When a neutral As monovacancy (VAs) (site 2 of 2) in Ga₅P₃As₂ (Cm) (30-atom cell) is calculated with DFT (PBEsol), the average outward breathing displacement of the defect's nearest neighbours is -0.302 Å and the maximum host-atom displacement Δr_max is 0.444 Å. Experimentally, bulk ZrTiO4 (alloy, Pbcn) has a band gap of 3.65 eV (diffuse reflectance at room temperature). We ran HSEsol on a ZrTiO₄(100) slab (I4̄m2) (5.8 Å film) and found that its calculated bandgap is 4.15 eV. When a Pb₄S₃Se(112̄0) slab (R3̄m) (8.4 Å film) is calculated with DFT (PBEsol), the ionisation energy is 4.64 eV. We ran DFT (PBE) on Ga₂InN₃ (P3̄m1) and found that its cell parameter a is 3.125 Å and its cell length c is 7.691 Å. When HfTaB₄ (Immm) is calculated with DFT (PBEsol), the ΔH_mix relative to HfB₂ (P6/mmm) and TaB₂ (P6/mmm) is -11.12 meV atom⁻¹, the isotropic Poisson ratio (VRH) is 0.180, the longitudinal sound speed in the polycrystalline material is 7.157 km s⁻¹, the polycrystalline shear wave velocity is 4.472 km s⁻¹ and the θ_D^el is 696.2 K. Measurements on SiO2 (quartz, P3121) find a mean surface energy of 0.78 J/m² (powder). When the (0001) surface of α-quartz SiO2 (P3221) (5.5 Å film) is calculated with PBE+D3 (remark: doubtful: it includes the strain energy of another functional's geometry), the surface energy σ is 2.33 J m-2. We ran DFT (PBEsol) on a Ba₃In₂O₆(101) slab (I4/mmm) (12.3 Å film) and found that its ionisation energy is 4.54 eV. When a MgCd₂Te₃(112̄0) slab (P3m1) (4.7 Å film) is calculated with r²SCAN+D4, the electron affinity χ is 3.22 eV. When a neutral Al vacancy in GaAlO3 (R-3) (40-atom cell, from the pure elements) is calculated with DFT (PBEsol), the energy of formation is 12.21 eV. We ran MACE-MPA-0 (machine-learned potential) on a TiCrAlC(101̄0) slab (P3̄m1) (7.7 Å film) and found that its surface energy σ is 2.70 J m-2. We ran vdW-DF2 on a neutral Ba monovacancy (VBa) in Ba₂TiNbO₆ (P4/mmm) (30-atom cell, from the pure elements) (remark: doubtful: it includes the strain energy of another functional's geometry) and found that its energy of formation is 3.98 eV. We ran DFT (PBEsol) on a slab model of the (110) surface of RuAl (about 8 Å thick, with Ta for the outermost Al) and found that its DOS within ~0.2 eV of E_F is 0.797 states/eV per atom.